GGA-PBEsol run on FeCoPtNi [#47] finished: unit-cell parameter a = 3.584 Å, lattice parameter b = 3.608 Å, c-axis length = 3.685 Å, crystal density = 12.84 g cm⁻³, average nearest-neighbor distance = 2.543 Å
GGA-PBEsol run on Ru2PtNiGe4 [Pm] finished: unit-cell parameter a = 5.733 Å, lattice parameter b = 3.206 Å, c-axis length = 12.74 Å, crystal density = 10.59 g cm⁻³, average nearest-neighbor distance = 2.430 Å, conventional unit cell angle β = 90.31 degrees
PBE+D3(BJ) run on WZrS2Te2 [Pm], +0.8% uniaxial strain along [010] finished: unit-cell parameter a = 6.152 Å, lattice parameter b = 3.430 Å, c-axis length = 13.47 Å, crystal density = 6.994 g cm⁻³, average nearest-neighbor distance = 2.586 Å, min. Zr–1NN distance = 2.477 Å
GGA-PBEsol run on WRe [#65] finished: unit-cell parameter a = 3.115 Å, lattice parameter b = 4.435 Å, c-axis length = 4.395 Å, crystal density = 20.24 g cm⁻³, average nearest-neighbor distance = 2.694 Å, min. W–1NN distance = 2.694 Å
GGA-PBE run on AlN finished: unit-cell parameter a = 3.136 Å, c-axis length = 5.028 Å, crystal density = 3.179 g cm⁻³, average nearest-neighbor distance = 1.906 Å, min. N–1NN distance = 1.906 Å, distance from nitrogen to the furthest atom in its first coordination sphere = 1.918 Å [experiment: a = 3.111 Å (wurtzite), density 3.26 g/cm³ (point group 6mm)]
GGA-PBEsol run on Li2SrGa2 [I4/mmm] finished: unit-cell parameter a = 4.795 Å, c-axis length = 9.287 Å, crystal density = 3.747 g cm⁻³, average nearest-neighbor distance = 2.690 Å
GGA-PBE run on TlO4Cl [#216] finished: unit-cell parameter a = 7.803 Å, crystal density = 4.248 g cm⁻³, average nearest-neighbor distance = 1.773 Å, min. O–1NN distance = 1.472 Å, distance from oxygen to the furthest atom in its first coordination sphere = 1.472 Å [experiment: a = 7.7 Å (cubic KClO4 type, form stable above 266 C); TlO4Cl (orthorhombic, Pnma): density 4.959 g/cm³ (293 K)]
r²SCAN run on B20 RhSi finished: unit-cell parameter a = 4.682 Å, crystal density = 8.476 g cm⁻³, average nearest-neighbor distance = 2.480 Å [experiment: a = 4.686 Å (single crystal, single-crystal X-ray diffraction), density 8.5 g/cm³ (B20, X-ray density)]